Simulation summary

Q: What does vdW-DF-cx give for chalcopyrite CdGeAs2 (space group I-42d, no. 122)?
A: The atomic volume is 25.1 Å^3/atom.

Q: What does vdW-DF-cx give for Cs2HgCl4 (cesium mercury chloride) (space group Pnma, no. 62)?
A: The aggregate shear modulus is 4.12 GPa, the polycrystalline Young's modulus E is 10.9 GPa, the aggregate Poisson's ratio is 0.327, the elastic stiffness c11 is 30.9 GPa, the elastic stiffness c12 is 6.7 GPa and the elastic stiffness c13 is 6.2 GPa.

Q: What does B3LYP give for ZnSeO3 (space group Pbca, no. 61)?
A: The theoretical bandgap energy is 5.97 eV.

Q: What does HSE06 hybrid DFT give for skutterudite RhSb3?
A: The cell length a is 9.263 Å.
As measured, it has a = 9.23 Å (CoAs3 type).

Task: estimate the r2SCAN+rVV10 result for hcp Cd.
Answer: atomization energy per atom 1.33 eV per atom
As measured, it has a cohesive energy of 1.16 eV per atom (hcp, 0 K).

Q: What does PBE0 give for rhombohedral perovskite CsGeI3?
A: The cell length a is 8.465 Å and the lattice parameter c is 10.924 Å.
When it is measured, a = 8.358, c = 10.61 Å (293 K, diffraction).

Task: estimate the rVV10 result for Pr2Te4O11 (space group C2/c).
Answer: cell length a 12.881 Å, b-axis lattice constant 5.314 Å, lattice parameter c 16.511 Å and ∠(a, c) 106.51 degrees

Q: What does HSE06, corrected for spin-orbit coupling give for chalcopyrite InLiTe2?
A: The enthalpy of formation is -0.77 eV per atom.

Q: What does PBE0 give for GGG (Ga5Gd3O12) (r2SCAN-optimized structure)?
A: The theoretical bandgap energy is 5.89 eV.
In the lab, it shows a band gap of 5.7 eV (garnet, 298 K).

Task: estimate the PBE+D3 result for rutile SnO2.
Answer: cell length a 4.794 Å and lattice parameter c 3.230 Å
Experimentally, it has a = 4.737, c = 3.185 Å (tetragonal).

Q: What does r2SCAN meta-GGA give for spinel Ti2LiO4?
A: The longitudinal wave velocity vl is 7.97 km s⁻¹, the transverse speed of sound is 4.44 km s⁻¹ and the TD is 669 K.
In experiments on it, the Debye temperature is 657 K (normal spinel, ceramic, calorimetric, specific heat).

Task: estimate the r2SCANh result for intermetallic TmPt3 (space group Pm-3m, no. 221) (remark: 4f moments left out).
Answer: magnetic moment 0.07 μB/atom